Computed values

CuPt-ordered InGaAs2 [R3m] (+3% biaxial strain in the (0001) plane) was studied in PBE+D3(BJ), where its volume equals 27 A^3/atom.

Within GGA-PBEsol, InAlGe [P6₃/mmc, no. 194] (6 GPa) is found to have a volume of 19 A^3/atom.

Within CHGNet 0.3.0 (machine-learned potential), beta-disodium disulfide [P6₃/mmc, no. 194] (-1% uniaxial strain parallel to [0001]) is found to have a volume of 23 A^3/atom. When unstrained NaS (R-3m) is measured, the volume is 26.23 Å³/atom (diffraction).

VHfZrNbO₈ [I-4, no. 82] (4.5 GPa) was studied in MACE-MPA-0 (machine-learned potential), where its volume equals 11 A^3/atom.